Ta2Mo intermetallic [Fmmm] was studied in SevenNet-0 (machine-learned potential), where its volume equals 17.4 Å³/atom.
Y3Th [Pm-3m] was studied in PBEsol, where its volume equals 30.6 Å³/atom.
scandium orthoaluminate [R3c] was studied in rigid-ion Morse (force field), where its volume equals 10.0 Å³/atom. In the lab, ScAlO3 (Pnma) shows a volume of 9.30 Å³/atom (283 K, diffraction).
delafossite PdCoO2 [R-3m] was studied in PBE, where its volume equals 10.5 Å³/atom.